compound & symmetry & system & method & remark & result & measured \\
\hline
Pt$_3$SnS$_8$ & P-3m1, trigonal & - & PET-OMat-S+D3(BJ) (machine-learned potential) & - & formation energy -0.50 eV/atom & - \\
AlGa3Sb4 & P-43m & neutral Li interstitial, 32-atom cell & DFT-PBE & - & largest shift of a host atom 0.092 Å & - \\
Ca3VCAs2 & P-6m2 & Ta substituting for V, 1 in 4 & DFT-r2SCAN & - & density of states within about 0.4 eV of the Fermi level 0.529 states/eV per atom; spin polarisation near the Fermi level 26.64 %; net spin moment of the cell 8.659 μB; largest spin moment on one atom 2.122 μB & - \\
Ni$_2$PtFe & Pmmm, orthorhombic & - & PET-OMat-S (machine-learned potential) & - & bulk modulus 188 GPa & - \\
PdCo$_6$ & C2/m, monoclinic & - & PET-OMat-S (machine-learned potential) & - & bulk modulus 171 GPa & - \\
LISe(010) & Pna2$_1$, orthorhombic & d$_{slab}$ = 12.8 Å & DFT-PBE & - & ionization potential 6.03 eV & - \\
Hf2Nb4B5 & C2 & - & DFT-PBE & - & volume 13.8 Å³/atom & - \\
Hg$_2$Mg(101) & I4/mmm, tetragonal & d$_{slab}$ = 10.5 Å & PBE+D3(BJ) & doubtful: it includes the strain energy of another functional's geometry & surface energy 0.84 J/m2 & - \\
VTaC & P-3m1, trigonal & Mo at the vanadium position (Mo$_\text{V}$), sublattice concentration 1/8 & DFT-PBEsol & - & substitution energy 0.18 eV & - \\
magnesium germanium nitride(11-20) & P3m1, trigonal & d$_{slab}$ = 4.8 Å & HSE06@PBE & - & ionization potential 6.08 eV & - \\
trilithium antimonide & Fm-3m, cubic & - & DFT-PBEsol & - & volume 17.1 Å³/atom & volume 17.64 Å³/atom (diffraction) \\
WNbTaC$_3$(110) & I4mm, tetragonal & d$_{slab}$ = 8.8 Å & MS2 & - & work function 3.74 eV & - \\
TiHf$_3$O$_8$ & C222, orthorhombic & - & DFT-PBEsol & - & formation energy -3.51 eV/atom & - \\
Al$_4$GaIn$_2$PAs$_6$ & Cm, monoclinic & - & DFT-PBE & - & formation energy -0.40 eV/atom & - \\
Hf2TaNbC4 & P2/m & neutral Hf-on-Nb antisite, 32-atom cell & DFT-PBE & - & mean outward shift of the defect site's first shell of neighbours 0.023 Å; largest shift of a host atom 0.025 Å & - \\
SnSiO4 & I-4 & (100) surface, 10.5 Å film & DFT-PBEsol & - & electron affinity 5.38 eV & - \\
NbTaNaKO$_6$ & Pmmm, orthorhombic & - & MACE-MPA-0 (machine-learned potential) & - & shear modulus (Hill average) 101.4 GPa; Young's modulus (Hill average) 254.8 GPa; highest zone-centre vibration of the computed cell 864.0 cm⁻¹; Poisson's ratio (Hill average) 0.256; longitudinal speed of sound in a polycrystal 7.484 km/s; transverse speed of sound in a polycrystal 4.284 km/s & - \\
Ga$_3$AlN$_4$ & P3m1, trigonal & neutral Al vacancy defect (Vac$_\text{Al}$), 32-site supercell, all Δμ = 0 relative to the elemental phases & DFT-PBE & doubtful: it includes the strain energy of another functional's geometry & formation energy 8.71 eV & - \\
SnAu & Cmcm, orthorhombic & neutral Sn vacancy defect (Vac$_\text{Sn}$), -1.5% biaxial (11-20) strain, 32-atom supercell, Sn-rich conditions & PET-OMat-S (machine-learned potential) & - & formation energy 0.84 eV & - \\
wurtzite gallium(III) nitride & - & - & revPBE & - & calculated band gap 1.84 eV & band gap 3.36 eV (300 K, direct) \\
IrCoAl2 & Fm-3m & (110) surface, 4.1 Å film & DFT (LDA) & - & density of states within about 0.2 eV of the Fermi level 1.116 states/eV per atom & - \\
MoSi$_3$C$_4$ & P3m1, trigonal & neutral Si vacancy defect (Vac$_\text{Si}$) (site 3 of 3), 32-site supercell, all Δμ = 0 relative to the elemental phases & DFT-r2SCAN & - & formation energy 5.52 eV & - \\
Sb$_2$STe$_2$ & R3m, rhombohedral & nanosheet, 3-layer stack & SevenNet-0+D3(BJ) (machine-learned potential) & - & cleavage energy 0.44 J/m2 & - \\
TaN & P-62m & (10-10) surface, 16.5 Å film & DFT-PBE & doubtful: it includes the strain energy of another functional's geometry & surface energy 2.67 J/m2 & - \\